Calculated properties

rev-vdW-DF2 predicts that S substituting for Se in SnGe2SeTe2 (space group P3m1) (1 in 4) has a theoretical largest gap near E_F of 0.325 eV and a theoretical energy gap between occupied and unoccupied states of 0.325 eV.
PBE0@PBE predicts that monoclinic B3As2Sb (space group Cm) has a theoretical largest gap near E_F of 2.140 eV and a theoretical energy gap between occupied and unoccupied states of 2.140 eV.
DFT-r2SCAN gives a neutral Ge vacancy in chalcopyrite ZnGeP2 (space group I-42d) (32-atom cell) a theoretical largest gap near E_F of 1.059 eV and a theoretical energy gap between occupied and unoccupied states of 0.000 eV. Measurements on undoped ZnGeP2 (I-42d) find a band gap of 2.05 eV (experimental pseudodirect gap quoted from Landolt-Börnstein).
revPBE predicts that Si6Ge5Sn (space group P1) has a theoretical largest gap near E_F of 0.319 eV and a theoretical energy gap between occupied and unoccupied states of 0.319 eV.